First-principles data

We ran r²SCAN on SnPb5SeS5 in Pm, monoclinic and found that its volume is 27.0 Å³/atom.
We ran GGA-PBEsol on Sb4SiSe8 in F-43m, cubic and found that its volume is 28.5 Å³/atom.
We ran GGA-PBEsol on Ti2WRu in P4/mmm, tetragonal and found that its volume is 14.8 Å³/atom.
When cobalt monoboride in I41/amd, tetragonal is calculated with r²SCAN, the volume is 7.6 Å³/atom. In experiments on CoB (Pnma), the volume is 7.86 Å³/atom (diffraction).
When SrMnNiAs2 in I-4m2, tetragonal is calculated with GGA-PBEsol, the volume is 18.4 Å³/atom.
We ran r²SCAN on Cu2Ag3PdSn2 in Pm and found that its volume is 16.8 Å³/atom.
When Si5C3 in I-42m, tetragonal is calculated with BEEF-vdW, the volume is 12.6 Å³/atom.
We ran r²SCAN on InAlGa2As2P2 in Pm, monoclinic and found that its volume is 22.8 Å³/atom.
We ran GGA-PBEsol on Ti2MoCr3 in P4/mmm and found that its volume is 13.3 Å³/atom.
When Al3InGe4O14 in R-3m, rhombohedral is calculated with GGA-PBEsol, the volume is 9.6 Å³/atom.
We ran MEAM (force field) on PtNi2 in I41/amd, tetragonal and found that its volume is 12.3 Å³/atom.
We ran MACE-MPA-0 (machine-learned potential) on Mg2Sc3Ag in P4/mmm, tetragonal and found that its volume is 22.2 Å³/atom.
We ran HSE on Al2Ga4P5As in P1, triclinic and found that its volume is 20.8 Å³/atom.
When 3C-aluminum nitride is calculated with PET-OMat-S (machine-learned potential), the volume is 10.7 Å³/atom. In the lab, AlN (P63mc) shows a volume of 10.43 Å³/atom (diffraction).
When titanium orthosilicate in P63mc, hexagonal is calculated with GGA-PBEsol, the volume is 20.6 Å³/atom.
When Ba2SrSnTe4 in Amm2 is calculated with GGA-PBEsol, the volume is 38.5 Å³/atom.